Computed values

1. Ta2VPt (P4/mmm): HSE lowest optical phonon frequency at Γ (imaginary shown as negative) 88.62 cm⁻¹
2. rhombohedral ordered Mg0.5Cd0.5Te (R3m), -2% axial strain in the [0001] direction: r²SCAN cell volume per atom 34.2 Å³ per atom
3. rhombohedral Ba2CuFO2 (R-3m): GGA-PBEsol bulk modulus B0 50 GPa
4. orthorhombic TaV2W3 (Amm2): MS-PBEl DOS within ~0.2 eV of EF 0.818 states/eV per atom
5. cubic Pt2Si (Fm-3m): r²SCAN+rVV10 enthalpy of formation -0.74 eV per atom; vs measured: Pt2Si (I4/mmm): formation enthalpy -190 kJ/mol (298.15 K, calorimetry)
6. Sc2N (I41/amd): PET-OMat-S (machine-learned potential) enthalpy of formation -1.29 eV per atom
7. rhombohedral BaGa2Li2Mg2 (R-3m): DFT-LDA cell volume per atom 22.6 Å³ per atom
8. orthorhombic CMoNTi3 (Amm2): r²SCAN cell volume per atom 12.5 Å³ per atom
9. monoclinic Ba2H7Tc (Cm): GGA-PBEsol Debye temperature (elastic) 237.8 K
10. triclinic BaCu2S3SeTi (P1): rev-vdW-DF2 (remark: doubtful: it includes the strain energy of another functional's geometry) enthalpy of formation -1.17 eV per atom
11. hexagonal ordered W0.25Mo0.75S2 (P-6m2): HSE06+D3(BJ) elastic modulus C13 12.96 GPa, elastic modulus C33 82.89 GPa, elastic modulus C44 28.73 GPa, polycrystalline Poisson's ratio ν (Hill average) 0.197
12. trigonal ordered Cd0.125Hg0.5Zn0.375Te (P3m1): OFR2 enthalpy of formation -0.30 eV per atom
13. cubic double perovskite AlO6Sr2Ta: HSE06+BSE binding energy of the lowest Q = 0 exciton 0.748 eV, index of refraction n at a wavelength of 589 nm accounting for electron-hole attraction 2.145
14. trigonal Co5IrNi3 (P31m): PET-OMat-S (machine-learned potential) cell volume per atom 11.3 Å³ per atom
15. rhombohedral Ag2Cl6InNa (R3): r²SCAN (remark: doubtful) hole eff. mass (directional harmonic avg.) 2.643 m_0
16. monoclinic AgCdScSe3 (Cm): GGA-PBEsol Debye temperature (elastic) 144.9 K
17. ScHf3Nb2 (P-62m), on the lattice of ScHf3Zr2: r²SCAN DOS within ~0.2 eV of EF 1.212 states/eV per atom, ħω_p (directional average) 2.373 eV, ħω_p,ab 2.282 eV, Drude plasma energy ħω_p along the c axis 2.544 eV, ρ0λ averaged over transport directions 18.84 10⁻¹⁶ Ω m², product of resistivity and electron mean free path in the ab plane 20.97 10⁻¹⁶ Ω m²
18. antiperovskite AlCGd3: HSEsol magnetic moment per atom 4.24 μB/atom
19. monoclinic GePbS6Se2Zr2 (Cm), at 1.5 GPa: PBEsol0 computed direct gap Eg,dir 1.826 eV
20. orthorhombic As3Ga4N (Pmm2): GGA-PBEsol cell volume per atom 19.3 Å³ per atom
21. hexagonal Cu6InLi (P-6m2): GGA-PBEsol cell volume per atom 12.7 Å³ per atom
22. ScSbO4 (P21/c): PET-OMAD-S (machine-learned potential) VRH shear modulus G 90.60 GPa, VRH Young's modulus 232.3 GPa, polycrystalline Poisson's ratio ν (Hill average) 0.282, speed of sound (longitudinal, polycrystalline) 7.452 km s⁻¹, isotropic aggregate VS 4.105 km s⁻¹, Debye temperature (elastic) 597.0 K
23. CdBi2PbO6 (R3): WC hole eff. mass (directional harmonic avg.) 2.821 m_0
24. trigonal ordered Ga0.5Al0.5P (P3m1), [1-100]–[0001] shear strain: +2.4%: r²SCAN strain energy 1.602 meV atom⁻¹, shear stress τ 1.050 GPa